Within PET-MAD-S 1.6+D3(BJ) (machine-learned potential), SnAuAs (space group R3m) is found to have a bulk modulus of 50 GPa.
TaCrF6 (space group Fm-3m) was studied in r2SCAN+rVV10, where its density of states within about 0.2 eV of the Fermi level equals 1.252 states/eV per atom, its spin polarisation near the Fermi level equals -22.91 % and its largest spin moment on one atom equals 3.783 μB.
Within DFT (PBEsol), Cs2LiInCl6 (space group P-3m1) is found to have an elastic constant C13 of 3.77 GPa, an elastic constant C33 of 36.71 GPa, an elastic constant C44 of 2.09 GPa and a Poisson's ratio (Hill average) of 0.316.
MgNi2Si2 (space group I4/mmm) was studied in TM, where its volume equals 14 Å³/atom.
InNi2La (space group R-3m) was studied in DFT (r2SCAN), where its resistivity from phonons at 300 K (in the basal plane) equals 21.80 μΩ cm, its resistivity from phonons at 300 K (along c) equals 75.36 μΩ cm, its electron-phonon coupling constant λ equals 0.537 and its electrons' mean free path at 300 K equals 4.503 nm.
BaNiGe (space group P4/nmm) was studied in DFT (PBEsol), where its volume equals 27 Å³/atom. When BaNiGe (Pnma) is measured, the volume is 25.03 Å³/atom (293 K, diffraction).
Within DFT-LDA, SnMgTe (space group F-43m) (in the unit cell of MgPtTe) is found to have a density of states within about 0.2 eV of the Fermi level of 0.455 states/eV per atom and a mean Fermi velocity of 8.233 10⁵ m/s.
Ti3CN2 (space group Immm) was studied in DFT-LDA, where its density of states within about 0.2 eV of the Fermi level equals 0.363 states/eV per atom.